Simulation summary

Q: What does PBE give for the scandium gallium aluminum nitride ScGaAl2N4 (P-42m)?
A: The cell volume per atom is 12.0 Å3/atom.

Task: estimate the MACE-MPA-0 (machine-learned potential) result for MgSiO3 (C2/m).
Answer: cell volume per atom 9.4 Å3/atom
Experimentally, MgSiO3 (Pbca) has a volume of 10.42 Å³/atom (diffraction).

Task: estimate the PBEsol result for PdCu5Sn2 (Pm) (+1% uniaxial strain along [100]).
Answer: cell volume per atom 14.2 Å3/atom

Task: estimate the PBE result for Ge1 Si1 (Pmm2).
Answer: cell volume per atom 21.9 Å3/atom

Task: estimate the PBE result for the vanadium nickel silicide VNiSi (F-43m).
Answer: cell volume per atom 13.7 Å3/atom

Q: What does PET-OMAD-S (machine-learned potential) give for niobium digermanide (NbGe2) (I4/mmm) (at 3 GPa)?
A: The cell volume per atom is 15.6 Å3/atom.

Q: What does revPBE give for B2 YRh (Pm-3m)?
A: The cell volume per atom is 20.6 Å3/atom.
Experiment gives YRh (Pm-3m) a volume of 19.77 Å³/atom (diffraction).

Q: What does PBEsol give for the nickel gallium arsenide Ni2GaAs (Pmc21) (-2% biaxial strain in the (001) plane)?
A: The cell volume per atom is 13.0 Å3/atom.

Q: What does WC give for the magnesium zinc oxide MgZnO2 (R3m)?
A: The cell volume per atom is 12.0 Å3/atom.

Q: What does PET-OMAD-S (machine-learned potential) give for intermetallic AuAg2Sn3 (Fmm2) (-3% uniaxial strain along [100])?
A: The cell volume per atom is 21.0 Å3/atom.

Q: What does r2SCAN give for Cd3SSeTe (Imm2)?
A: The cell volume per atom is 29.7 Å3/atom.

Task: estimate the PBE result for cubic scandium oxide (Ia-3).
Answer: cell volume per atom 12.2 Å3/atom
In experiments on it, the volume is 11.92 Å³/atom (diffraction).

Q: What does PBEsol give for Mg2Cd4S3Se3 (P3m1) (at 2 GPa)?
A: The cell volume per atom is 24.8 Å3/atom.

Task: estimate the PBE result for Sc2InN3 (P-3m1).
Answer: cell volume per atom 12.0 Å3/atom

Q: What does PBE+D3 give for Al2 As4 Bi1 In3 (R3m)?
A: The cell volume per atom is 28.5 Å3/atom.

Q: What does MACE-MPA-0 (machine-learned potential) give for Ge1 Si3 (Pm) (-1.5% biaxial strain in the (001) plane)?
A: The cell volume per atom is 20.6 Å3/atom.

Q: What does PBEsol give for PbTi2SnO6 (P4/mmm) (at 3 GPa)?
A: The cell volume per atom is 11.7 Å3/atom.

Task: estimate the PBE result for Nb3CrP3 (Cmcm).
Answer: cell volume per atom 15.6 Å3/atom

Q: What does LDA give for Ca1 Ge1 Mg5 O2 Sn1 (Amm2)?
A: The cell volume per atom is 15.9 Å3/atom.

Q: What does PBE+D3(BJ) give for Hf2 S4 Se2 Zr1 (P3m1) (+1% biaxial strain in the (0001) plane)?
A: The cell volume per atom is 22.9 Å3/atom.

Task: estimate the PET-OMAD-S+D3(BJ) (machine-learned potential) result for Cd6 S1 Se5 (Cm).
Answer: cell volume per atom 26.7 Å3/atom

Task: estimate the rigid-ion Morse (force field) result for titanium orthosilicate (TiSiO4) (P2) (+3% biaxial strain in the (100) plane).
Answer: cell volume per atom 16.4 Å3/atom

Task: estimate the PET-OMAD-S (machine-learned potential) result for C5 Ge1 Si4 Sn2 (Pm) (+1.2% uniaxial strain along [100]).
Answer: cell volume per atom 13.3 Å3/atom

Task: estimate the PET-OMat-S (machine-learned potential) result for Se4 Sn3 Te2 (C2/m) (at 1.5 GPa).
Answer: cell volume per atom 27.5 Å3/atom

Q: What does PET-OMAD-S+D3(BJ) (machine-learned potential) give for the aluminum indium gallium oxide Al2InGaO6 (R3) (+0.8% uniaxial strain along [11-20])?
A: The cell volume per atom is 9.6 Å3/atom.

Q: What does GFN1-xTB (tight binding) give for C6 Ge1 Si5 (P31m)?
A: The cell volume per atom is 11.5 Å3/atom.

Task: estimate the PET-OMat-S (machine-learned potential) result for dicobalt silicide (Co2Si) (P63/mmc) (at 10 GPa).
Answer: cell volume per atom 10.3 Å3/atom
In experiments on Co2Si (Pnma) at ambient pressure, the volume is 10.89 Å³/atom (diffraction).

Task: estimate the r2SCAN+D3(BJ) result for pyrochlore indium germanate (at 2 GPa).
Answer: cell volume per atom 10.4 Å3/atom
Experiment gives In2Ge2O7 (C2/m) at ambient pressure a volume of 12.54 Å³/atom (diffraction).

Task: estimate the Stillinger-Weber (force field) result for the mercury zinc sulfide HgZnS2 (R3m) (at 2 GPa).
Answer: cell volume per atom 21.8 Å3/atom

Q: What does PBE give for cubic lanthanum aluminate (Pm-3m) (-1% uniaxial strain along [110])?
A: The cell volume per atom is 11.0 Å3/atom.
In the lab, unstrained LaAlO3 (Pm-3m) shows a volume of 11.08 Å³/atom (diffraction).

Q: What does SevenNet-0 (machine-learned potential) give for Al2 B1 Ga3 N6 (Cm)?
A: The cell volume per atom is 10.3 Å3/atom.

Q: What does SevenNet-l3i5 (machine-learned potential) give for intermetallic HfAu2 (I4/mmm)?
A: The cell volume per atom is 18.8 Å3/atom.